Calculated properties

Task: estimate the rVV10 result for AlB2N3 [R32] (at 2 GPa).
Answer: lattice constant a 4.701 Å, cell parameter along the c axis 18.62 Å, density ρ 2.533 g/cm³, mean nearest-neighbor separation 1.533 Å, minimum first-shell coordination distance d_min of N 1.394 Å and largest N–ligand distance in the first coordination shell 1.569 Å

Task: estimate the DFT-HSE06 result for a sheet of MgGeI4.
Answer: calculated band gap 3.2 eV

Q: What does GFN1-xTB (tight binding) give for a sheet of NbSSe (remark: without LO-TO splitting)?
A: The ω_max(Γ) is 327 cm⁻¹.

Task: estimate the DFT-r2SCAN result for Cu3Se2 [Cmm2] (-1.2% biaxial strain in the (001) plane).
Answer: volume 17 Å3/atom
In the lab, unstrained Cu3Se2 (P-421m) shows a volume of 17.54 Å³/atom (diffraction).

Task: estimate the DFT-PBE result for strontium hafnium ruthenium oxide (Sr2HfRuO6) [P4/mmm] (pressurized to 2.5 GPa).
Answer: near-Fermi-level density of states (DOS, window half-width ≈ 0.2 eV) 0.469 states/eV per atom

Q: What does PET-MAD-S 1.6 (machine-learned potential) give for indium gallium aluminum antimonide (InGa5AlSb7) [R3m]?
A: The elastic constant C44 is 23.44 GPa.

Task: estimate the DFT-PBE result for platinum nickel silicide (PtNiSi2) [Pmc2_1] (-4.5% [001] uniaxial strain).
Answer: calculated band gap 0.0 eV

Q: What does PET-OMat-S+D3(BJ) (machine-learned potential) give for an isolated sheet of ScSbSe2Te (remark: without LO-TO splitting)?
A: The ω_max(Γ) is 259 cm⁻¹.